Th3P4-type U3As4 (I-43d): theory against experiment

Formation energy
- calculated, r2SCAN+rVV10: -1.047 eV/atom
- calculated, PBE: -0.766 eV/atom
- calculated, r2SCAN: -1.077 eV/atom
- measured: -720 kJ/mol, or -1.066 eV/atom (formation enthalpy, 298 K)
- measured: -720 kJ/mol, or -1.07 eV/atom (formation enthalpy, 298.15 K)

Band gap
- calculated, r2SCAN: 0.00 eV
- calculated, r2SCAN+rVV10: 0.00 eV
- calculated, PBE: 0.00 eV
- measured: 0 eV (Th3P4 type, metallic, no gap)

Net moment
- calculated, r2SCAN: 0.857 μB/atom
- calculated, r2SCAN+rVV10: 0.857 μB/atom
- calculated, PBE: 0.857 μB/atom
- measured: 0.784 μB (saturation moment per atom, Th3P4 type)
- measured: 0.793 μB/atom (at 4 K, from the magnetisation, on a single crystal)
- measured: 0.733 μB (saturation moment per atom, Th3P4 type)